Cd3SeTe2 [I-4m2, no. 119] was studied in PBEsol+D3, where its C33 equals 57.79 GPa, its C44 equals 19.54 GPa, its Voigt-Reuss-Hill Poisson ratio ν_VRH equals 0.372, its polycrystalline longitudinal sound velocity equals 3.366 km s⁻¹, its transverse sound velocity vt of the polycrystalline aggregate equals 1.517 km s⁻¹ and its elastic Debye temperature θD equals 162.5 K.
Within PET-OMat-S (machine-learned potential), NaCl-type LaS (+2% equibiaxial strain in (001)) is found to have a lowest q = 0 optical phonon frequency ν_opt (minus sign if imaginary) of 225.2 1/cm.
Within PBE, RuCoSi4 [R-3m, no. 166] is found to have a cell volume per atom of 14.0 Å^3/atom.
Within r2SCAN+rVV10, TiMoS3Se [P3m1, no. 156] (uniaxial strain ε = -0.5% along [11-20]) (remark: doubtful: the average over energy may be far from the value at the Fermi level itself, and can even change the other way) is found to have a DOS near EF (about ±0.2 eV) of 0.110 states/eV per atom.
A sheet of InCl was studied in HSE06@PBE, where its VBM depth below vacuum equals 5.76 eV.
Within rVV10, an isolated sheet of SnSc2Se2Te2 is found to have an average nearest-neighbour interatomic distance of 2.836 Å, a vertical distance between the top and bottom atoms of 11.15 Å, an a of 4.033 Å and a ⟨d⟩ from the Sc site to its 6 NNs of 2.870 Å.
Within LDA, ordered In0.625Sc0.375N [P222, no. 16] is found to have a hole effective mass mh* harmonically averaged over directions of 1.596 m₀.
AlB3N2P2 [P3m1, no. 156] (1 GPa) was studied in PBE+D3(BJ), where its volume strain εV equals -0.935 %.
Within rev-vdW-DF2, PdTe2 [P-3m1] is found to have a cell volume per atom of 24.7 Å^3/atom. When it is measured, the volume is 23.90 Å³/atom (113 K, diffraction).
Within non-SCC DFTB (tight binding), SiO2 [P6_322, no. 182] (+1.5% equibiaxial strain in (11-20)) is found to have a cell volume per atom of 15.1 Å^3/atom. Measurements on unstrained SiO2 (P3221) find a volume of 12.58 Å³/atom (298 K, diffraction).
Within SevenNet-0 (machine-learned potential), TiRu2Al [P4/mmm, no. 123] is found to have a lowest q = 0 optical phonon frequency ν_opt (minus sign if imaginary) of 102.5 1/cm.
delta-TaN was studied in PBEsol, where its cell volume per atom equals 10.5 Å^3/atom. In the lab, TaN (P6/mmm) shows a volume of 11.31 Å³/atom (diffraction).
La2FeScO6 [P4/mmm] was studied in LDA, where its mass per unit volume equals 6.777 g/cm³, its average nearest-neighbour interatomic distance equals 2.060 Å, its a equals 3.891 Å, its length of lattice vector c equals 7.681 Å and its ⟨d⟩ from the Sc site to its 6 NNs equals 1.967 Å.
Within PBEsol, Ba2Ti2Fe2As4O [I4/mmm, no. 139] ([001]–[110] shear strain: +6.75%) is found to have an average nearest-neighbour interatomic distance of 2.437 Å, a shortest Fe–neighbor distance in the first coordination shell of 2.290 Å and a d_max from Fe to its first coordination shell of 2.310 Å.
Within LDA, ordered Sn0.5Ge0.5 [P2/c, no. 13] is found to have an a of 2.985 Å, a b of 7.718 Å, a length of lattice vector c of 4.075 Å, a mass per unit volume of 7.234 g/cm³, an average nearest-neighbour interatomic distance of 2.713 Å and a ∠(a, c) of the conventional cell of 110.7 degrees.
Within optB88-vdW, Sr2HfSnO6 [Fm-3m, no. 225] (2 GPa) is found to have a calculated minimum direct band gap of 3.966 eV.
ordered Si0.5Ge0.5 [P3m1, no. 156] (uniaxial strain ε = +2.4% along [11-20]) was studied in GFN1-xTB (tight binding), where its strain energy Es equals 4.275 meV/atom and its σ_uniaxial (tensile > 0) equals 2.393 GPa.
Within PBEsol, MnZrO3 [R-3, no. 148] (uniaxial strain ε = +0.8% along [1-100]) (remark: doubtful) is found to have a hole effective mass mh* harmonically averaged over directions of 4.677 m₀.
ordered Mg0.5Hg0.5Ac2Ge [R-3m, no. 166] was studied in PET-OMat-S (machine-learned potential), where its lowest q = 0 optical phonon frequency ν_opt (minus sign if imaginary) equals 37.38 1/cm.
trigonal Te [P3_121, no. 152] (4 GPa) was studied in r2SCAN+rVV10+SOC, where its cell volume per atom equals 30.5 Å^3/atom. Experimentally, Te (P3221) at ambient pressure has a volume of 33.77 Å³/atom (diffraction).
SnSi4C3Ge2 [R3m] was studied in r2SCAN, where its DOS near EF (about ±0.2 eV) equals 0.108 states/eV per atom.
Ga5AlP6 [C222] (+2.4% biaxial strain in the (001) plane, other dimensions held) was studied in PBEsol, where its lowest q = 0 optical phonon frequency ν_opt (minus sign if imaginary) equals 96.99 1/cm, its average high-frequency dielectric constant equals 10.60 and its n∞ (orientational average) equals 3.256.
Within PBE, PtNiSi2 [Pmc2_1, no. 26] is found to have a total density of states (TDOS) at EF of 0.240 states/eV per atom.
Within PBEsol+D3(BJ), AuAlAsI [R3m, no. 160] is found to have an electron effective mass of 0.12 m₀.